Calculated properties

Formula; Symmetry; System; expt.; Functional; Remark; Result
Bi1 I6 Mg1 Na1; P312; -; -; GGA-PBEsol; -; calculated min. direct gap 2.639 eV
chalcopyrite CdGeP2; I-42d; +0.8% biaxial strain in the (110) plane; unstrained CdGeP2 (chalcopyrite, I-42d): band gap 1.72 eV; DD-r2SCANH; -; "calculated min. direct gap 1.557 eV; median photon energy of the optical transitions 4.471 eV"
H1 K1 P1; P1; -; -; PBEsol+D3(BJ); -; calculated min. direct gap 1.905 eV
BaSrZr2O6; R3m; at 20 GPa; -; HSE; doubtful: the cell's symmetry or starting geometry may have kept it from a lower structure; calculated min. direct gap 5.048 eV
stannite Cu2CdGeSe4; I-42m; -; band gap 1.2 eV (tetragonal stannite, single crystal, 300 K, optical absorption); HSE; -; calculated min. direct gap 0.856 eV
Cl6 Mo1; P-31m; -; -; HSE06+D3; -; "calculated min. direct gap 2.105 eV; hole conductivity effective mass (directional harmonic mean) 2.381 m0"
tetragonal potassium niobate; -; +3.6% shear strain between [110] and [001]; -; evGW@r2SCAN; -; calculated min. direct gap 5.166 eV
Cd3 S3 Se1 Zn1; R3m; on the lattice of Pb3ZnS3Se; -; HSE; -; calculated min. direct gap 1.059 eV
BaCaGeS4; P21/m; -2% uniaxial strain along [100]; -; HSE; -; calculated min. direct gap 3.774 eV
K2 S1 Se3 Ta2; P3m1; -; -; HSE; -; calculated min. direct gap 1.323 eV
As1 Hg1 In1 Se1; R3m; -; -; HSE; -; calculated min. direct gap 0.191 eV
In1 Na1 P1; P-1; -; -; HSE; -; calculated min. direct gap 1.440 eV